DFT results

Q: What does r²SCAN+rVV10 give for ThZrTiO6 (Cm) (-1.6% uniaxial strain along [100]) (remark: doubtful)?
A: The electron effective mass is 3.68 electron masses.

Q: What does DFT-HSE06 give for Np2 Te5 (P42/nmc)?
A: The calculated band gap is 0.00 eV.

Task: estimate the DFT (LDA) result for As1 In1 Pd2 Zr2 (I-42d).
Answer: formation energy -0.76 eV per atom

Task: estimate the AM05 result for Ag2 Cu3 In1 (C2) (remark: doubtful: it includes the strain energy of another functional's geometry).
Answer: formation energy 0.04 eV per atom

Task: estimate the PBEsol+DMFT result for RbMoTeO6 (P-31c).
Answer: largest lasting moment of a d shell in the paramagnet 0.403 μB, largest instantaneous moment of a d shell 1.595 μB and mass enhancement of the quasiparticles 1.666

Q: What does DFT-HSE06 give for Cu3Sc3SiSe8 (P-4)?
A: The formation energy is -1.04 eV per atom.

Q: What does PET-MAD-S 1.6 (machine-learned potential) give for Mo1 N6 Ta1 W4 (P-6m2) (-1.5% biaxial strain in the (11-20) plane)?
A: The energy relative to the unstrained cell is 8.826 meV/atom and the mean in-plane stress, positive in tension is -9.236 GPa.

Q: What does DFT-PBEsol give for Co8Cu (I4/mmm)?
A: The lattice constant a is 7.355 Å, the lattice constant c is 3.492 Å, the density is 9.406 g/cm³ and the mean distance to the nearest neighbour is 2.420 Å.

Task: estimate the PET-OMat-S (machine-learned potential) result for Ag1 Ge2 Zr1 (P4/nmm).
Answer: shear modulus (Hill average) 48.57 GPa, Young's modulus (Hill average) 124.8 GPa, elastic constant C11 148.5 GPa, elastic constant C12 92.76 GPa, elastic constant C13 66.35 GPa and elastic constant C33 130.4 GPa

Task: estimate the r²SCAN+SOC result for Ag8 Sn1 (I4/mmm).
Answer: volume 17.9 Å³ per atom

Task: estimate the rev-vdW-DF2 result for CO2 (P42/mnm) (remark: without LO-TO splitting).
Answer: highest zone-center phonon 2332 cm⁻¹
Experiment gives CO2 (alpha-CO2 (cubic), Pa-3) a highest zone-centre phonon of 2344 cm⁻¹ (film, 65 K, infrared transmission spectroscopy).

Q: What does DFT-HSE06 give for Pt5O8 (F-43m) (on the lattice of Ni5O8)?
A: The calculated smallest direct gap is 0.570 eV.

Task: estimate the DFT-PBEsol result for ZnGa2Po4 (Aem2).
Answer: volume 32.3 Å³ per atom

Task: estimate the optB88-vdW result for Bi1 Fe1 O3 (P4mm).
Answer: magnetic moment 0.00 μB per atom
Measurements on Bi1 Fe1 O3 (perovskite) find a saturation moment per atom of 0.01 μB (in a saturating field, 5 K, weak ferromagnetism of canted antiferromagnet, epitaxial film, SQUID magnetometry).

Q: What does PET-OMat-S (machine-learned potential) give for a sheet of Pb2 S1 Se1 (remark: without LO-TO splitting)?
A: The highest zone-center phonon is 236 cm⁻¹.

Q: What does DFT (LDA) give for TaRu3O8 (C2/m) (at 5 GPa)?
A: The density of states within about 0.4 eV of the Fermi level is 0.652 states/eV per atom.